Computed values

W2TiMoSe8 (Cm), Nb substituting for W (site 2 of 2), 1 in 4 by r²SCAN+D3(BJ) → substitution energy -1.0 eV
Ba2O9V3 (P21), Mo_V defect (site 2 of 3), 1-in-6 replacement by hybrid DFT (HSE06) (remark: doubtful: the run may have ended in a false, metastable or unconverged electronic or spin state) → substitution energy 2.2 eV
IrO3Sr2 (Immm) by SevenNet-0 (machine-learned potential) → volume 16 Å³ per atom
Ba2MgSr(110) surface (P4mm), film thickness 6.0 Å by r²SCAN+SOC → work function 2.4 eV
Hf4SnC2Bi (P-6m2), neutral Bi-on-Sn antisite, 32-atom cell, from the pure elements by rev-vdW-DF2 (remark: doubtful: it includes the strain energy of another functional's geometry) → defect formation energy 0.7 eV
strontium disulfide (C2/c), N_S defect, 1-in-16 replacement by HISS → computed widest gap near the Fermi level 2.400 eV, computed gap between filled and empty levels 2.400 eV, net spin moment of the cell 1 μB, largest spin moment on one atom 0.501 μB [expt.: SrS2 (C2/c): band gap = 2.47 eV (nanostructure, diffuse reflectance)]
CeRu4Sn6(001) surface (I-42m), film thickness 14.6 Å by N12 → work function 4.3 eV
CoHf5Zn4(110) surface (P4/mmm), film thickness 6.8 Å by r²SCAN+rVV10 → computed band gap 0.0 eV